crystal, symmetry, system, observed, functional, volume [Å³/atom]
Si2Cl, R-3m, -, -, LDA, 22.3
ScZnGaGe, Pmmm, -, -, mBEEF, 16.7
CuZr2, C2/m, pressurized to 7.5 GPa, CuZr2 (I4/mmm) at ambient pressure: volume 19.33 Å³/atom (diffraction), r²SCAN, 18.3
ordered AlP0.75Sb0.25, P3m1, -, -, r²SCAN, 22.6
Ba2Au2SnAs, P-6m2, -, -, PBEsol, 28.8
ZrCoNiSi2, I-4m2, -1% uniaxial deformation along [001], -, PET-OMat-S (machine-learned potential), 13.6
ordered Ga0.5Al0.5N, R3m, (0001)-plane biaxial strain: +2%, -, r²SCAN, 11.3
ordered In0.8Ga0.2As0.2Sb0.8, R3m, pressurized to 1.5 GPa, -, HISS, 31.0
Na5PS, P4/mmm, -, -, rSCAN, 21.8
K2TlAsCl6, R3, -, -, PBEsol, 30.6
Ge7SSe5Te, R3m, -, -, PET-OMat-S (machine-learned potential), 24.2
ordered MgSn2Se2.5Te0.5, P3m1, -, -, PBEsol, 25.4